First-principles data

| compound | symmetry | experiment | theory | remark | result |
|---|---|---|---|---|---|
| Y3Sc2InN6 | Cm | - | r2SCAN | doubtful: it includes the strain energy of another functional's geometry | energy of formation -1.69 eV per atom |
| cubic NbTa | Pm-3m, cubic | NbTa (alloy, Im-3m): Debye temperature 260 K (calorimetric, low-temperature specific heat) | PBE | - | elastic constant C44 46.60 GPa; Poisson's ratio (Hill average) 0.376; longitudinal speed of sound in a polycrystal 4.462 km/s; transverse speed of sound in a polycrystal 1.987 km/s; elastic Debye temperature 253.6 K |
| AlTaS4 | P-6m2 | - | PBE+D3(BJ) | - | density of states within about 0.4 eV of the Fermi level 0.646 states/eV per atom |
| monoclinic Pb2Si3C5 | Cm, monoclinic | - | PET-OMat-S (machine-learned potential) | - | volume 13.3 Å³ per atom |